1. CuGaTeS in Cc: DFT (LDA) calculated lowest direct band-gap energy E$_{dir}$ 0.447 eV
2. CrGeAl$_2$ in No. 139, +3.6% shear, axes [100] and [001]: DFT-r2SCAN magnetization M 0.00 μB per atom
3. Zr$_3$SSe$_3$Te$_2$ in No. 156, (0001) biaxial strain, ε = -2.4%: r2SCAN+D3(BJ) relative change in the (0001) interplanar spacing 1.128 %
4. ordered Zr$_{0.75}$Ti$_{0.25}$CoGe in No. 6: PBEsol+DMFT largest paramagnetic-state d-shell local moment at long times 0.220 μB, largest equal-time local magnetic moment of any d shell 1.618 μB, quasiparticle mass enhancement factor m*/m$_b$ 1.301
5. Ba$_3$Mn$_2$FeO$_9$ in No. 156, (0001) biaxial strain, ε = +0.75%: DFT-r2SCAN lattice constant a 5.605 Å, c lattice constant 6.822 Å, density ρ 6.456 g/cm³, average distance from each atom to its closest neighbor 2.053 Å, shortest bond length from Fe to its first coordination sphere 1.901 Å, d$_{max}$ from Fe to its first coordination shell 2.145 Å
6. Ne in No. 225: GLLB-SC (remark: doubtful: the result may owe much to the strain of another method's geometry) electron effective mass m* 0.82 m_e [experimental value: Ne (solid, Fm-3m): electron mass = 0.5 m_e (from Wannier series of Xe impurity, impurity exciton spectra)]
7. Mg$_4$LaGe$_3$ in No. 123: DFT-HSE06 DOS within ~0.2 eV of E$_F$ 0.247 states/eV per atom, Hill shear modulus 36.75 GPa, Hill Young's modulus E$_H$ 91.53 GPa, elastic stiffness c11 122.7 GPa, elastic stiffness c12 23.63 GPa, elastic stiffness c13 35.40 GPa
8. Sc$_2$Rh$_4$ZnAl in No. 166: DFT-r2SCAN DOS within ~0.2 eV of E$_F$ 0.311 states/eV per atom, Hill shear modulus 78.85 GPa, Hill Young's modulus E$_H$ 205.4 GPa, elastic stiffness c11 279.4 GPa, elastic stiffness c12 122.5 GPa, elastic stiffness c13 118.9 GPa
9. Sc2GaAlN4 in I-4, +3% uniaxial strain along [110]: DFT-r2SCAN calculated band gap 3.22 eV
10. Li$_2$PbGeS$_3$Se in No. 35, ordered Cm structure with 44% unlike-atom pairs: SCAN+rVV10 (remark: doubtful: it includes the strain energy of another functional's geometry) ΔE$_f$ -0.93 eV per atom
11. Ag$_4$Mg$_5$Al in No. 123: MACE-MPA-0 (machine-learned potential) ΔE$_f$ -0.19 eV per atom
12. Ru2RhNi2Ga5 in R-3m: DFT (LDA) DOS within ~0.2 eV of E$_F$ 0.408 states/eV per atom
13. CaAl$_2$S$_4$ in No. 97, uniaxial [100] strain of -1.6%: PET-OMAD-S (machine-learned potential) V/N 21.0 Å³/atom
14. CrMoAs2 in Pmc21: CHGNet 0.3.0 (machine-learned potential) V/N 16.0 Å³/atom
15. TaWIr$_3$Co$_3$ in No. 38, at p = 20 GPa: DFT-HSE06 calculated band gap 0.00 eV
16. SnWSe$_4$ in No. 10: rev-vdW-DF2 density ρ 7.137 g/cm³, average distance from each atom to its closest neighbor 2.580 Å, lattice constant a 5.799 Å, b 3.586 Å, c lattice constant 6.930 Å, conventional unit-cell parameter β 93.13 °
17. EuFCl in No. 129: DFT-r2SCAN electron effective mass m* 0.70 m_e
18. Nb$_3$Co$_8$Pt in No. 156: DFT-r2SCAN lattice constant a 4.755 Å, c lattice constant 7.798 Å, density ρ 10.28 g/cm³, average distance from each atom to its closest neighbor 2.487 Å, shortest bond length from Pt to its first coordination sphere 2.763 Å, d$_{max}$ from Pt to its first coordination shell 2.889 Å
19. Co2PdMn4 in I4mm: DFT-PBEsol (remark: not the ground state; doubtful) magnetization M 0.24 μB per atom
20. KAuBa$_2$Sb$_2$ in No. 187: DFT-r2SCAN ΔE$_f$ -0.73 eV per atom
21. HfNb$_3$C$_3$Si in No. 160: DFT-r2SCAN V/N 13.0 Å³/atom
22. Y$_6$As$_5$S in No. 12: SevenNet-0 (machine-learned potential) ΔE$_f$ -1.65 eV per atom
23. BaSrBi4O12 in C2/m, -1.6% biaxial strain in the (001) plane: DFT-PBEsol electron effective mass m* 0.40 m_e
24. C$_{26}$H$_{18}$Se$_2$ in No. 2, at p = 4 GPa: rVV10 (remark: doubtful) electron effective mass m* 4.09 m_e
25. CoPd$_2$NiSi$_4$ in No. 6, (001) biaxial strain, ε = -1%: LAK DOS within ~0.4 eV of E$_F$ 0.261 states/eV per atom
26. CdTiCl$_6$ in No. 148: PET-OMat-S (machine-learned potential) lowest optical phonon frequency at Γ (imaginary shown as negative) 46.50 cm^-1
27. V$_5$Pd in No. 123, (001) biaxial strain, ε = +1.6%: DFT-PBEsol DOS within ~0.2 eV of E$_F$ 1.125 states/eV per atom, E$_{strain}$ 5.741 meV per atom, ⟨σ$_∥$⟩ (tension positive) 4.571 GPa
28. ordered RhIn$_{0.2}$Al$_{0.8}$ in No. 123: r2SCAN+rVV10 (remark: doubtful: it includes the strain energy of another functional's geometry) ΔE$_f$ -1.03 eV per atom
29. Nb$_2$Hf$_2$C$_3$ in No. 160: DFT-r2SCAN ΔE$_f$ -0.84 eV per atom
30. Ni$_2$In in No. 164: mBEEF V/N 13.4 Å³/atom [experimental value: Ni2In (P63/mmc): volume = 13.56 Å³/atom (diffraction)]
31. Ga$_3$Al$_4$N$_3$As$_4$ in No. 44, +6.75% shear, axes [010] and [001]: DFT-r2SCAN DOS within ~0.4 eV of E$_F$ 0.098 states/eV per atom, E$_{strain}$ 17.48 meV per atom, shearing stress 4.900 GPa
32. GeZr3SnO10 in R3m, on the lattice of HfZr3SnO10: DFT-r2SCAN average distance from each atom to its closest neighbor 2.153 Å, ⟨d⟩ from the Ge site to its 8 NNs 2.115 Å